Computed values

## rock-salt LuS [Fm-3m]
SOGGA results
volume: 18.6 Å3/atom
experimental value: volume 18.82 Å³/atom (diffraction)

## tetragonal V8O [P4_2/mnm]
r²SCAN results
volume: 12.4 Å3/atom

## tetragonal WPd2Ag [P4/mmm]
PBEsol results
volume: 15.2 Å3/atom

## orthorhombic V3Al [Cmmm]
r²SCAN results
volume: 13.7 Å3/atom

## monoclinic InNbO4 [P2/c]
MACE-MPA-0 (machine-learned potential) results
volume: 12.6 Å3/atom
experimental value: volume 11.96 Å³/atom (diffraction)

## monoclinic Cd3Al2GaAs3Se3 [Cm]
HSE12 results
volume: 25.3 Å3/atom

## Mn2Rh6B [Fm-3m]
r²SCAN results
volume: 13.4 Å3/atom

## LuPtP [P-6m2]
r²SCAN results
volume: 18.2 Å3/atom